First-principles data

[PBEsol] MoCu2Al (space group F-43m) (remark: without LO-TO splitting): highest phonon wavenumber at q = 0 (without LO–TO splitting) = 312 cm-1
[SevenNet-0 (machine-learned potential)] CsCl-type SbIn (space group Pm-3m) (remark: without LO-TO splitting): highest phonon wavenumber at q = 0 (without LO–TO splitting) = 50 cm-1 [expt.: SbIn (zinc blende, F-43m): highest zone-centre phonon = 180 cm⁻¹ (Raman spectroscopy)]
[PBEsol] lonsdaleite-type tin (remark: without LO-TO splitting): highest phonon wavenumber at q = 0 (without LO–TO splitting) = 188 cm-1 [expt.: Sn (β-Sn, I41/amd): highest zone-centre phonon = 126.6 cm⁻¹ (Γ5 mode, zero-pressure value of fit to pressure data, Raman spectroscopy)]
[PET-OMat-S (machine-learned potential)] InB2N2P (space group P3m1) (remark: without LO-TO splitting): highest phonon wavenumber at q = 0 (without LO–TO splitting) = 1177 cm-1
[PET-OMat-S (machine-learned potential)] AuAg2Pd (space group P-6m2) (remark: without LO-TO splitting): highest phonon wavenumber at q = 0 (without LO–TO splitting) = 179 cm-1
[PET-OMat-S (machine-learned potential)] NiAgRh2 (space group I4/mmm) (remark: without LO-TO splitting): highest phonon wavenumber at q = 0 (without LO–TO splitting) = 232 cm-1
[PBEsol] LiPtAl2 (space group Fm-3m), on the lattice of LiPtGa2 (remark: without LO-TO splitting): highest phonon wavenumber at q = 0 (without LO–TO splitting) = 417 cm-1
[PET-OMAD-S (machine-learned potential)] CsBiSe2 (space group R-3m) (remark: without LO-TO splitting): highest phonon wavenumber at q = 0 (without LO–TO splitting) = 147 cm-1
[PBEsol] K2PdC2 (space group P-3m1) (remark: without LO-TO splitting): highest phonon wavenumber at q = 0 (without LO–TO splitting) = 1828 cm-1 [expt.: highest zone-centre phonon = 1850 cm⁻¹ (powder, Raman)]
[PBEsol] FeB-type LaSi (space group Pnma) (remark: without LO-TO splitting): highest phonon wavenumber at q = 0 (without LO–TO splitting) = 319 cm-1
[PBEsol] tetragonal LaOCl (space group P4/nmm) (remark: without LO-TO splitting): highest phonon wavenumber at q = 0 (without LO–TO splitting) = 461 cm-1
[PET-OMat-S (machine-learned potential)] YScGa2N4 (space group P4mm) (remark: without LO-TO splitting): highest phonon wavenumber at q = 0 (without LO–TO splitting) = 734 cm-1
[PBEsol] rock salt scandium arsenide, -1.2% biaxial strain in the (001) plane (remark: without LO-TO splitting): highest phonon wavenumber at q = 0 (without LO–TO splitting) = 266 cm-1
[MACE-MPA-0 (machine-learned potential)] titanium difluoride (TiF2) (space group Fm-3m) (remark: without LO-TO splitting): highest phonon wavenumber at q = 0 (without LO–TO splitting) = 324 cm-1
[PW91] LiGa2 (space group Fm-3m) (remark: without LO-TO splitting): highest phonon wavenumber at q = 0 (without LO–TO splitting) = 368 cm-1
[PBE] Ga (space group Cmce), at 20 GPa (remark: without LO-TO splitting): highest phonon wavenumber at q = 0 (without LO–TO splitting) = 319 cm-1 [expt.: Ga (Cmce) at ambient pressure: highest zone-centre phonon = 246 cm⁻¹ (Raman scattering)]
[PBEsol] MgZnO2 (space group P4/mmm), +0.8% biaxial strain in the (110) plane (remark: without LO-TO splitting): highest phonon wavenumber at q = 0 (without LO–TO splitting) = 483 cm-1
[r2SCAN] YMg (space group Pm-3m), on the lattice of YZn (remark: without LO-TO splitting): highest phonon wavenumber at q = 0 (without LO–TO splitting) = 289 cm-1
[rigid-ion Morse (force field)] 3R-copper aluminum oxide, +0.5% biaxial strain in the (0001) plane (remark: without LO-TO splitting): highest phonon wavenumber at q = 0 (without LO–TO splitting) = 939 cm-1 [expt.: unstrained CuAlO2 (rhombohedral delafossite, R-3m): highest zone-centre phonon = 767.2 cm⁻¹ (Raman spectroscopy)]
[PBEsol] NbVCN (space group P3m1) (remark: without LO-TO splitting): highest phonon wavenumber at q = 0 (without LO–TO splitting) = 701 cm-1
[PBEsol] PbAg2S2 (space group P-3m1) (remark: without LO-TO splitting): highest phonon wavenumber at q = 0 (without LO–TO splitting) = 249 cm-1
[PBEsol] α-TiPt (remark: without LO-TO splitting): highest phonon wavenumber at q = 0 (without LO–TO splitting) = 258 cm-1
[GFN1-xTB (tight binding)] β-silver iodide, at 1 GPa (remark: without LO-TO splitting): highest phonon wavenumber at q = 0 (without LO–TO splitting) = 151 cm-1 [expt.: AgI (P63mc): highest zone-centre phonon = 112 cm⁻¹ (nanostructure, Raman scattering)]
[MACE-MPA-0 (machine-learned potential)] tetragonal yttrium dicarbide, +1.5% shear strain between [001] and [100] (remark: without LO-TO splitting): highest phonon wavenumber at q = 0 (without LO–TO splitting) = 1646 cm-1